r2SCAN+D3(BJ) gives ZrTe2O6 (P-3m1) a mean atomic volume of 17 A^3/atom. DFT-PBEsol predicts that Ca2CuAgMnO2S2 (I-4m2) has a mean atomic volume of 15 A^3/atom. SevenNet-0 (machine-learned potential) gives Ti5Mo3 (P4/mmm) (-2.25% strain applied along the [001] axis) a mean atomic volume of 16 A^3/atom. r2SCAN+D3(BJ) predicts that BTe3O3F15 (P6_3/m) (-1.5% biaxial strain parallel to (0001)) has a mean atomic volume of 14 A^3/atom. In the lab, unstrained BTe3O3F15 (P63/m) shows a volume of 15.40 Å³/atom (diffraction). r2SCAN+rVV10 gives PbLaFeSnO6 (Pc) (remark: not the ground state) a mean atomic volume of 13 A^3/atom. PET-OMat-S (machine-learned potential) predicts that Ti2Cu2GeSiSb2 (P-4m2) has a mean atomic volume of 17 A^3/atom. DFT-PBEsol gives K2NbCl2Br4 (C2/m) (at a pressure of 1.5 GPa) a mean atomic volume of 27 A^3/atom. GAM predicts that MgTl2CdF6 (P4/mmm) has a mean atomic volume of 17 A^3/atom.